Calculated properties

Task: estimate the MACE-MPA-0+D3(BJ) (machine-learned potential) result for Ti₂GeO₆ (C2).
Answer: atomic volume 17 Å³ per atom

Q: What does WC give for ordered PbS₀.₅Se₀.₅ (Pmm2) (-0.5% uniaxial strain along [010]) (remark: doubtful)?
A: The atomic volume is 28 Å³ per atom.

Task: estimate the r2SCAN meta-GGA result for TaNbSrKO₆ (F4̄3m).
Answer: atomic volume 13 Å³ per atom

Q: What does GFN1-xTB (tight binding) give for Ge5C7 (P3m1) (-2% biaxial strain in the (0001) plane)?
A: The atomic volume is 11 Å³ per atom.

Q: What does GGA-PBE give for LuGaAl₂O₆ (lutetium gallium aluminum oxide) (R3)?
A: The atomic volume is 10 Å³ per atom.

Q: What does r2SCAN meta-GGA give for Al₃In₃P₂Sb₄ (P3m1)?
A: The atomic volume is 29 Å³ per atom.

Task: estimate the GGA-PBE result for Mo₃Mn₂NiB (molybdenum manganese nickel boride) (Fd3̄m).
Answer: atomic volume 12 Å³ per atom

Task: estimate the rev-vdW-DF2 result for 1T-platinum ditelluride.
Answer: atomic volume 26 Å³ per atom
As measured, it has a volume of 24.43 Å³/atom (diffraction).

Q: What does GFN1-xTB (tight binding) give for AlB₃N₂P₂ (P3m1) (-1.2% biaxial strain in the (0001) plane)?
A: The atomic volume is 11 Å³ per atom.

Task: estimate the r2SCAN meta-GGA result for ordered Ge₀.₁₂₅Si₀.₈₇₅ (Pm).
Answer: atomic volume 20 Å³ per atom

Q: What does GGA-PBE give for AlLuTa2O8 (P2)?
A: The atomic volume is 12 Å³ per atom.

Q: What does GGA-PBEsol give for Cu6InAuS4 (R-3)?
A: The atomic volume is 16 Å³ per atom.

Task: estimate the r2SCAN meta-GGA result for Pt₂MnGa intermetallic (Fm3̄m).
Answer: atomic volume 15 Å³ per atom

Task: estimate the GGA-PBE result for Zn2HfTiO6 (C2/m).
Answer: atomic volume 13 Å³ per atom

Q: What does GGA-PBE give for pyrochlore AgTaO3 (Fd-3m)?
A: The atomic volume is 15 Å³ per atom.
In the lab, AgTaO3 (R3c) shows a volume of 12.10 Å³/atom (diffraction).

Q: What does AM05 give for L10-ordered iron palladium (at 1.5 GPa)?
A: The atomic volume is 13 Å³ per atom.

Task: estimate the r2SCAN meta-GGA result for L12 Ir₃Ta.
Answer: atomic volume 15 Å³ per atom
In experiments on Ir3Ta (Pm-3m), the volume is 14.67 Å³/atom (diffraction).

Q: What does PET-OMat-S (machine-learned potential) give for PbGeCl₄ (R3̄m)?
A: The atomic volume is 27 Å³ per atom.

Task: estimate the MACE-MPA-0+D3(BJ) (machine-learned potential) result for Na2MgSn (P63/mmc).
Answer: atomic volume 26 Å³ per atom
Measurements on it find a volume of 27.85 Å³/atom (293 K, diffraction).

Task: estimate the MACE-MPA-0+D3(BJ) (machine-learned potential) result for ordered GaTe₀.₅Se₀.₅ (P6̄m2) (at 2 GPa).
Answer: atomic volume 26 Å³ per atom

Q: What does DFT-LDA give for ZnSnO₂ (zinc tin oxide) (P4mm)?
A: The atomic volume is 16 Å³ per atom.

Q: What does WC give for ordered HfSn₀.₅Ge₀.₅O₄ (Cmm2)?
A: The atomic volume is 12 Å³ per atom.

Task: estimate the PBE+U result for infinite-layer FeSrO₂ (P4/mmm) (spins ferromagnetic).
Answer: atomic volume 14 Å³ per atom
Measurements on FeSrO2 (P4/mmm) find a volume of 13.84 Å³/atom (diffraction).

Q: What does GGA-PBEsol give for ordered Mg₀.₅Zn₀.₅O (Cm) (at 3 GPa)?
A: The atomic volume is 12 Å³ per atom.